crystal & symmetry & case & theory & remark & result & lab value \\
\hline
tetragonal CuHg$_2$GaSe$_4$ & I$\bar{4}$ & - & HSE06 hybrid DFT & - & calculated minimum direct band gap 0.49 eV & - \\
cubic YSc$_3$O$_6$ & Ia$\bar{3}$ & - & HSEsol & - & calculated minimum direct band gap 5.46 eV; ρ 4.32 g/cm^3; energy relative to competing phases 34 meV atom⁻¹ & - \\
CuHg2BSe4 & I-4 & - & HSE06 hybrid DFT & - & calculated minimum direct band gap 0.75 eV; calculated band gap including spin-orbit coupling 0.66 eV & - \\
rhombohedral CaZrO$_3$ & R3c & - & HSE06 hybrid DFT & - & calculated minimum direct band gap 6.20 eV; ρ 4.52 g/cm^3; energy relative to competing phases 9 meV atom⁻¹ & CaZrO3 (perovskite type, Pnma): density 4.621 g/cm³ (X-ray cell volume) \\
Y2ZrO5 & Pnma & - & HSE06 hybrid DFT & - & calculated minimum direct band gap 5.49 eV; calculated band gap including spin-orbit coupling 5.49 eV & - \\
orthorhombic HgCdTeS & Pmc2$_1$ & - & HSE06 hybrid DFT & - & calculated minimum direct band gap 0.68 eV & - \\
monoclinic Mg$_7$Al$_{22}$O$_{40}$ & Cm & - & HSE06 hybrid DFT & - & calculated minimum direct band gap 4.75 eV; ρ 3.61 g/cm^3; energy relative to competing phases 31 meV atom⁻¹ & - \\
monoclinic Tb$_2$SnSe$_4$ & P2/m & - & HSE06 hybrid DFT & 4f levels left out & calculated minimum direct band gap 1.79 eV; calculated band gap including spin-orbit coupling 1.44 eV & - \\
chalcopyrite AgInSe$_2$ & - & - & HSE06 hybrid DFT & - & calculated minimum direct band gap 0.92 eV; calculated band gap including spin-orbit coupling 0.86 eV & band gap 1.18 eV \\
chalcopyrite CdGeP$_2$ & - & no spin & r2SCANh & - & calculated minimum direct band gap 1.79 eV; ρ 4.60 g/cm^3 & CdGeP2 (I-42d): band gap 1.8 eV; CdGeP2 (chalcopyrite, I-42d): density 4.48 g/cm³ \\
monoclinic Ca$_2$Ge$_3$O$_8$ & C2/m & - & HSE06 hybrid DFT & - & calculated minimum direct band gap 5.41 eV; calculated band gap including spin-orbit coupling 5.09 eV; ρ 4.68 g/cm^3; energy relative to competing phases 16 meV atom⁻¹ & - \\
tetragonal Mg$_4$TeSe$_2$S & P$\bar{4}$m2 & - & HSE06 hybrid DFT & - & calculated minimum direct band gap 3.00 eV; calculated band gap including spin-orbit coupling 2.74 eV & - \\
spinel Mg$_2$GeO$_4$ & - & - & HSE06 hybrid DFT & - & calculated minimum direct band gap 5.25 eV; calculated band gap including spin-orbit coupling 5.24 eV; ρ 4.39 g/cm^3; energy relative to competing phases -14 meV atom⁻¹ & density 4.389 g/cm³ (spinel, single crystal, 298 K); Mg2GeO4 (spinel, Fd-3m): optical gap 5.1 eV (film, spectroscopic ellipsometry) \\
Zn$_2$SiO$_4$-III & - & - & HSE06 hybrid DFT & - & calculated minimum direct band gap 4.66 eV; ρ 4.20 g/cm^3; energy relative to competing phases 13 meV atom⁻¹ & Zn2SiO4 (willemite, R-3): band gap 5.4 eV, density 3.9 g/cm³ \\
Cs2MgF4 & I4/mmm & - & HSE06 hybrid DFT & - & calculated minimum direct band gap 8.76 eV & - \\
monoclinic AsN$_9$ & P2$_1$/c & - & HSE06 hybrid DFT & - & calculated minimum direct band gap 4.40 eV; calculated band gap including spin-orbit coupling 4.32 eV & - \\
trigonal Bi$_2$Sn$_5$S$_8$ & P$\bar{3}$m1 & - & HSE06+D3 & - & calculated minimum direct band gap 0.24 eV; calculated band gap including spin-orbit coupling 0.00 eV; ρ 5.88 g/cm^3; energy relative to competing phases 80 meV atom⁻¹ & - \\
MgIn2GeN4 & Pmn21 & - & HSE06 hybrid DFT & - & calculated minimum direct band gap 2.18 eV; calculated band gap including spin-orbit coupling 2.18 eV & - \\
CdGa4As4S & R3m & - & HSE06 hybrid DFT & - & calculated minimum direct band gap 1.33 eV & - \\
cubic Ba$_6$GeO$_8$ & Fm$\bar{3}$m & - & HSE06 hybrid DFT & - & calculated minimum direct band gap 2.14 eV & - \\
rhombohedral KPt$_2$Se$_3$ & R$\bar{3}$m & - & HSE06 hybrid DFT & - & calculated minimum direct band gap 1.56 eV; calculated band gap including spin-orbit coupling 1.44 eV & - \\
orthorhombic CsLi$_2$BS$_3$ & Pnma & - & HSE06 hybrid DFT & - & calculated minimum direct band gap 4.25 eV & - \\
ilmenite-type ZnTiO3 & R-3 & - & HSE06 hybrid DFT & - & calculated minimum direct band gap 4.80 eV & band gap 3.1 eV \\
orthorhombic NaTa$_3$O$_8$ & Ibam & - & HSE06 hybrid DFT & - & calculated minimum direct band gap 4.44 eV & - \\
Ba3Mo2O7 & I4/mmm & - & HSE06 hybrid DFT & - & calculated minimum direct band gap 1.47 eV; calculated band gap including spin-orbit coupling 1.41 eV; ρ 6.72 g/cm^3; energy relative to competing phases -17 meV atom⁻¹ & - \\
hexagonal Na$_2$O$_2$ & P$\bar{6}$2m & - & HSE06 hybrid DFT & - & calculated minimum direct band gap 4.44 eV; ρ 2.63 g/cm^3; energy relative to competing phases -74 meV atom⁻¹ & density 2.61 g/cm³ \\
wurtzstannite CZGS & - & - & HSE06 hybrid DFT & - & calculated minimum direct band gap 1.82 eV & smallest direct gap 2.38 eV (300 K, electrolyte electroreflectance) \\
trigonal LaHfSbO$_6$ & P312 & - & HSE06 hybrid DFT & - & calculated minimum direct band gap 5.27 eV & - \\
tetragonal Al$_2$BiSb & I$\bar{4}$2d & - & HSE06+D3 & - & calculated minimum direct band gap 1.51 eV; calculated band gap including spin-orbit coupling 1.07 eV; ρ 5.46 g/cm^3; energy relative to competing phases 41 meV atom⁻¹ & - \\
rhombohedral ScInTe$_3$ & R3m & - & HSE06 hybrid DFT & - & calculated minimum direct band gap 1.37 eV; calculated band gap including spin-orbit coupling 0.65 eV & - \\
monoclinic Sr$_2$V$_3$O$_9$ & Cc & - & r2SCAN+U+rVV10 & - & calculated minimum direct band gap 1.54 eV & - \\
rock salt SnTe & Fm$\bar{3}$m & no spin & HSEsol & - & calculated minimum direct band gap 0.06 eV; ρ 6.60 g/cm^3 & SnTe (cubic, Fm-3m): density 6.5 g/cm³ (298 K); SnTe (rock-salt, Fm-3m): band gap 0.3 eV (0 K, direct) \\